Computed values

Crystal, Symmetry, observed, Functional, Remark, Result
LiSrAl3N4, P-1, -, LDA, -, volume 11 Å³/atom
sulvanite copper niobium sulfide, -, a = 5.5 Å (X-ray diffraction), r²SCAN+D3, -, lattice constant a 5.430 Å
Cd2SnO4, Pbam, -, rVV10, -, theoretical least direct gap 0.27 eV
B2 cesium chloride, -, a = 4.11 Å (CsCl type), BEEF-vdW, -, lattice constant a 4.276 Å
Sr3Ga3TaSi2O14, P321, -, LDA, "of the electrons alone, at long wavelengths", refractive index 1.87; birefringence 0.0708
ZrGeO4, I41/a, bulk modulus = 238 GPa (high-pressure angle-dispersive powder X-ray diffraction), BEEF-vdW, -, bulk modulus 197 GPa
orthorhombic Sr2SnSe5, "P2_12_12, orthorhombic", "a = 12.057, b = 16.583, c = 8.639 Å (293 K, diffraction, on the paper's own axes)", vdW-DF3-opt2, -, lattice constant a 12.121 Å; lattice constant b 16.486 Å; lattice constant c 8.564 Å
monoclinic K3CdB5O10, "P2_1/c, monoclinic", -, LAK, -, formation energy -2.4 eV/atom
1T-platinum disulfide, -, -, PBE0, it relaxed far from the starting structure, theoretical least direct gap 3.18 eV
pretulite (scandium phosphate), -, -, r²SCANh, without LO-TO splitting, highest zone-center phonon 1099 cm-1
omeiite (OsAs2), "Pnnm, orthorhombic", "optical gap = 0.9 eV (298 K, diffuse reflectance)", HSE06, -, theoretical band gap 1.3 eV
cubic GaV4S8, -, "a = 9.661 Å (300 K, X-ray powder diffraction)", rVV10, -, lattice constant a 9.724 Å
α-Ti, P63/mmc, "C33 = 181 GPa (hcp alpha, single crystal, ultrasonic), C44 = 46.7 GPa (hcp, single crystal, 298 K), C66 = 35 GPa (hcp)", vdW-DF-cx, -, elastic constant C33 197 GPa; elastic constant C44 42.5 GPa; elastic constant C66 49.1 GPa
rock-salt lead telluride, -, bulk modulus = 39.8 GPa, PBEsol, -, bulk modulus 45 GPa
orthorhombic iron oxychloride, "Pmmn, orthorhombic", -, r²SCAN+rVV10, in its own antiferromagnetic order, magnetic moment 0.0 μB/atom
tetragonal gadolinium dicarbide, "I4/mmm, tetragonal", "formation enthalpy = -101.2 kJ/mol, or -0.3496 eV/atom (298 K, solid-state galvanic cell)", B3LYP, -, formation energy -0.3 eV/atom